First-principles data

Formula & Symmetry & Case & experiment & Method & Remark & Result \\
\hline
TiS2 & - & sheet & - & HSE06 & - & EA 5.5 eV \\
Mg₂Zn₂S₃Se & P1, triclinic & Cm site ordering, fraction of unlike pairs = 50% & - & B3LYP & doubtful: it includes the strain energy of another functional's geometry & ΔE relative to the Cm ordered structure (58% unlike pairs) -1.884 meV atom⁻¹ \\
ZrTiPd₂Si₄ & Pm, monoclinic & +2% biaxial (100) strain at constant perpendicular cell length & - & LDA & - & density of states within about 0.2 eV of the Fermi energy 0.322 states/eV per atom \\
Zr₂N & P4₂/mnm, tetragonal & ε_biax = -3% in the (001) plane & - & PBEsol & - & density of states within about 0.2 eV of the Fermi energy 0.539 states/eV per atom; elastic strain energy 36.36 meV atom⁻¹; average in-plane stress (tensile positive) -12.55 GPa \\
PtPdGeSi & P2₁/m, monoclinic & ε_biax = +1% in the (100) plane & - & CHGNet 0.3.0 (machine-learned potential) & - & elastic strain energy -16.89 meV atom⁻¹; average in-plane stress (tensile positive) -0.206 GPa \\
MgCd2Zn2S5 & R3m & at 2 GPa & - & WC & - & hole conductivity effective mass (directional harmonic mean) 0.458 m_0 \\
PbTiO₃ & I4/mcm, tetragonal & at 4 GPa & PbTiO3 (P4mm) at ambient pressure: volume 12.62 Å³/atom (298 K, diffraction) & PBE & - & cell volume per atom 12 Å^3/atom \\
TiMo & Cmmm & +1.2% shear strain between [100] and [010] & - & AM05 & - & lowest ω_opt(Γ) (< 0 if imaginary) 177.6 1/cm \\